Computed values

HfPtGe [F$\bar{4}$3m], fixed TiPtGe cell / HSE06 / calculated bandgap: 1.8 eV
TiNb$_{6}$N$_{7}$ [R$\bar{3}$m] / LAK / density of states within about 0.4 eV of the Fermi energy: 0.500 states/eV per atom
NaCl-type LaP, (001) in-plane biaxial strain of -3% / PBEsol (remark: without LO-TO splitting) / maximum zone-center phonon frequency (no LO-TO splitting): 220 1/cm
Ga2TeSe [R3m], -1.5% biaxial strain in the (0001) plane / PBE+D3(BJ) / lattice parameter a: 3.880 Å / c-axis lattice parameter: 24.56 Å / ρ$_{calc}$: 5.384 g/cm^3 / average distance from each atom to its closest neighbor: 2.507 Å / shortest Se–neighbor distance in the first coordination shell: 2.515 Å / first-shell Se bond distance (max.): 2.515 Å
SiO2 [P1], -2.4% biaxial strain in the (001) plane / PBE (remark: doubtful) / hole effective mass (harmonic mean over directions): 6.595 m_0
MoSi2-type TaNi$_{2}$, at 15 GPa / PBEsol (remark: doubtful: differences from other cells or methods may come from unequal k-meshes, smearings or other settings; without LO-TO splitting) / maximum zone-center phonon frequency (no LO-TO splitting): 278 1/cm
B20 RuSi, at 1.5 GPa / GW (G0W0 from PBE) (remark: doubtful: the step to a band edge, which was taken from another method's bands, may not hold here) / calculated E$_{g}$ (direct): 0.451 eV; vs experiment: RuSi (P213) at ambient pressure: band gap = 0.31 eV (activated resistivity)
WCo$_{2}$Ni$_{2}$Si$_{7}$ [R3m], (0001) in-plane biaxial strain of +0.5% / GFN1-xTB (tight binding) (remark: doubtful: it relaxed to a cell whose proportions differ from the given one's by over 8%) / energy relative to the unstrained structure: 0.452 meV/atom / mean in-plane stress (negative in compression): 0.830 GPa
Y2NiSi3 [P-6m2] / PBEsol / formation energy: -0.8 eV per atom
ordered Sn$_{0.25}$Ge$_{0.375}$Si$_{0.375}$ [Cm] / PBE (remark: doubtful: it includes the strain energy of another functional's geometry) / formation energy: 0.1 eV per atom
ordered Mg$_{0.625}$Zn$_{0.375}$S [R3m], at 5 GPa / PBE / hole effective mass (harmonic mean over directions): 0.904 m_0
Cd$_{6}$S$_{3}$Se$_{2}$Te [P3m1], (0001) in-plane biaxial strain of -1.5% / PBE / mean atomic volume: 28 Å^3/atom